First-principles data

AgHf (space group P4/nmm, No. 129) by DFT (PBEsol) → volume 19 A^3/atom
Ge2O6Ti (space group P-31m, No. 162) by LDA (VWN) → hole effective mass mh* harmonically averaged over directions 1.059 mₑ
Cu4SSeTe2 (space group P3m1, No. 156) by DFT (PBEsol) → D(E) averaged from about 0.2 eV below to about 0.2 eV above EF 0.693 states/eV per atom, isotropic shear modulus μ (Hill approximation) 11.14 GPa, VRH Young's modulus 31.82 GPa, elastic constant C11 81.20 GPa, elastic constant C12 65.72 GPa, elastic constant C13 66.15 GPa
Bi2CdSe2Te2 (space group C2, No. 5) by SevenNet-l3i5 (machine-learned potential) → volume 32 A^3/atom
SiSn (space group P63mc, No. 186), ε_biax = -1.5% in the (0001) plane by HSE06 hybrid DFT (remark: without LO-TO splitting) → highest-frequency Γ mode without LO–TO splitting 367 1/cm
Mn2V (space group I4/mmm, No. 139) by RPA@r2SCAN → heat of formation -0.1 eV/atom
Hf4Mo (space group I4/m, No. 87) by DFT (PBEsol) → heat of formation 0.0 eV/atom
BaWF6 (space group Fm-3m), -2% uniaxial strain along [001] by SevenNet-l3i5 (machine-learned potential) → total energy per atom referenced to zero strain 3.809 meV atom⁻¹, uniaxial tensile stress (negative in compression) -2.578 GPa
BaAgSi2P3 (space group P21/m), on the lattice of BaCuSi2P3 by DFT (PBEsol) → theoretical band gap 0.7 eV
PtRu4Ti (space group F-43m, No. 216), using the TiCo4Pt cell parameters by r2SCAN+SOC → D(E) averaged from about 0.2 eV below to about 0.2 eV above EF 1.184 states/eV per atom
MnPt2Ti (space group I4/mmm, No. 139) by DFT (PBEsol) → elastic constant C12 155.3 GPa, elastic constant C13 166.6 GPa, elastic constant C33 346.9 GPa, elastic constant C44 128.1 GPa, highest spin moment of any atom 3.278 μB, νH 0.291
AcNaSe4Sr2 (space group P2/m, No. 10) by DFT (PBEsol) → hole effective mass mh* harmonically averaged over directions 0.709 mₑ, isotropic shear modulus μ (Hill approximation) 25.63 GPa, VRH Young's modulus 64.25 GPa, highest Γ-point phonon frequency of the simulation cell 165.9 1/cm, νH 0.253, vL (polycrystal) 3.868 km s⁻¹
Ta (space group Im-3m), -1% biaxial strain in the (111) plane by MS-B86bl → volume 18 A^3/atom [expt.: unstrained Ta (Im-3m): volume = 18.06 Å³/atom (diffraction)]
Hf3TaPd2Si4 (space group Cm) by DFT (PBEsol) → vL (polycrystal) 5.445 km s⁻¹, transverse acoustic velocity vT in polycrystalline form 3.094 km s⁻¹, Debye temperature from elastic constants 407.6 K
L12 Fe3Pt (space group Pm-3m, No. 221), ε_biax = -1.2% in the (110) plane by TM → total magnetic moment per atom 2.2 μB per atom [expt.: unstrained Fe0.75Pt0.25 (Pm-3m): saturation moment per atom = 2.15 μB]
Al6P5Sb (space group P3m1, No. 156) by GFN1-xTB (tight binding) → minimum optical phonon frequency ω_min at the Γ point (imaginary modes negative) 19.53 1/cm
K2SbO3F (space group I4mm) by DFT (PBEsol) → minimum optical phonon frequency ω_min at the Γ point (imaginary modes negative) 126.1 1/cm, mean high-frequency relative permittivity 3.328, polarization-averaged long-wavelength refractive index 1.824, birefringence (ne − no) -0.192
Lu6O2Pb3 (space group I4/mmm, No. 139), using the La6Pb3O2 cell parameters by DFT (PBEsol) → theoretical band gap 0.0 eV
SnPt2S2Te4 (space group C2/m) by r2SCAN+rVV10 → volume 25 A^3/atom
D03 Fe3Si, under uniaxial strain of -2.4% in the [001] direction, other dimensions fixed by DFT-LDA → total magnetic moment per atom 1.0 μB per atom [expt.: unstrained Fe3Si (D0_3, Fm-3m): saturation moment per atom = 1.15 μB (polycrystal, 300 K, MPMS magnetometry)]
CoCu4Sn (space group F-43m) by WC (remark: not the ground state; doubtful) → total magnetic moment per atom 0.2 μB per atom
BaO3Sb (space group R-3, No. 148) by DFT-LDA → volume 15 A^3/atom
Mg4PtCu (space group I422) by r2SCAN+SOC → volume 18 A^3/atom
BiK2Li4Sb (space group Pmm2, No. 25), uniaxial strain ∥ [001]: -2.25% by HSE06 hybrid DFT → theoretical band gap 1.1 eV
Ba5Ga (space group P4/mmm, No. 123) by r2SCAN meta-GGA → D(E) averaged from about 0.4 eV below to about 0.4 eV above EF 1.333 states/eV per atom
Hf3PtSe8 (space group P-3m1), +0.8% biaxial strain in the (0001) plane by r2SCAN+SOC → theoretical band gap 0.5 eV
AsPdY (space group P63mc, No. 186) by r2SCAN meta-GGA → volume 20 A^3/atom
CdMgSSe (space group P3m1, No. 156), ε_biax = +3% in the (0001) plane by r2SCAN meta-GGA (remark: without LO-TO splitting) → highest-frequency Γ mode without LO–TO splitting 321 1/cm
Hg3MgS2Te2 (space group Pm, No. 6) by SevenNet-l3i5 (machine-learned potential) → volume 31 A^3/atom
AlCo2Fe (space group P4/mmm, No. 123) by TM → total magnetic moment per atom 1.2 μB per atom [expt.: AlCo2Fe (Heusler, Fm-3m): saturation moment per atom = 1.24 μB]
Sn2Te5 (space group C2/m, No. 12) by HSE06 hybrid DFT (remark: without LO-TO splitting) → highest-frequency Γ mode without LO–TO splitting 177 1/cm
B4V3 (space group Immm, No. 71) by SevenNet-l3i5 (machine-learned potential) → volume 9 A^3/atom [expt.: volume = 8.52 Å³/atom (diffraction)]